Computed values

Task: estimate the QSGW with the vertex result for RhIrSe<sub>3</sub> (rhodium iridium selenide) [R-3].
Answer: E<sub>g</sub> (QSGW with vertex corrections) 0.41 eV and vertex-corrected QSGW direct band gap 0.80 eV

Q: What does QSGW with the vertex give for AlC<sub>2</sub>P [I-42d]?
A: The E<sub>g</sub> (QSGW with vertex corrections) is 2.62 eV and the vertex-corrected QSGW direct band gap is 2.62 eV.

Task: estimate the QSGW with the vertex result for ordered Sn<sub>0.5</sub>Ge<sub>0.5</sub>Te<sub>0.5</sub>Se<sub>0.5</sub> [R3m].
Answer: E<sub>g</sub> (QSGW with vertex corrections) 0.68 eV and vertex-corrected QSGW direct band gap 0.68 eV

Task: estimate the QSGW with the vertex result for ZnSc2S4 [Fd-3m].
Answer: E<sub>g</sub> (QSGW with vertex corrections) 2.27 eV and vertex-corrected QSGW direct band gap 2.27 eV
In the lab, it shows a band gap of 2.07 eV (powder, diffuse reflectance).

Q: What does QSGW with the vertex give for LiBeP [P63mc]?
A: The E<sub>g</sub> (QSGW with vertex corrections) is 2.43 eV and the vertex-corrected QSGW direct band gap is 2.78 eV.

Task: estimate the QSGW with the vertex result for trigonal Y<sub>2</sub>O<sub>2</sub>S.
Answer: E<sub>g</sub> (QSGW with vertex corrections) 4.93 eV and vertex-corrected QSGW direct band gap 5.11 eV
In the lab, it shows a band gap of 4.7 eV.

Task: estimate the QSGW with the vertex result for SiS2 [Ibam].
Answer: E<sub>g</sub> (QSGW with vertex corrections) 5.80 eV and vertex-corrected QSGW direct band gap 6.28 eV

Task: estimate the QSGW with the vertex result for wurtzite BeTe.
Answer: E<sub>g</sub> (QSGW with vertex corrections) 3.42 eV and vertex-corrected QSGW direct band gap 4.04 eV
In experiments on BeTe (F-43m), the band gap is 2.8 eV (indirect) and the smallest direct gap is 4.1 eV (298 K).

Q: What does QSGW with the vertex give for GaAl4As5 [I-4]?
A: The E<sub>g</sub> (QSGW with vertex corrections) is 2.56 eV and the vertex-corrected QSGW direct band gap is 2.90 eV.

Q: What does QSGW with the vertex give for rhombohedral Al<sub>4</sub>C<sub>3</sub>?
A: The E<sub>g</sub> (QSGW with vertex corrections) is 2.64 eV and the vertex-corrected QSGW direct band gap is 3.35 eV.
As measured, Al4C3 (R-3m) has a band gap of 2.3 eV (single crystal, optical absorption).

Q: What does QSGW with the vertex give for orthorhombic InS [Pnnm]?
A: The E<sub>g</sub> (QSGW with vertex corrections) is 2.02 eV and the vertex-corrected QSGW direct band gap is 2.61 eV.
When it is measured, the band gap is 2.07 eV (β, orthorhombic, indirect) and the smallest direct gap is 2.58 eV (orthorhombic, single crystal, 10 K, optical absorption).

Task: estimate the QSGW with the vertex result for SiC [Pnnm].
Answer: E<sub>g</sub> (QSGW with vertex corrections) 3.95 eV and vertex-corrected QSGW direct band gap 4.45 eV
As measured, SiC (6H, P63mc) has a band gap of 2.86 eV (300 K). As measured, SiC (cubic, F-43m) has a smallest direct gap of 6.0 eV (300 K).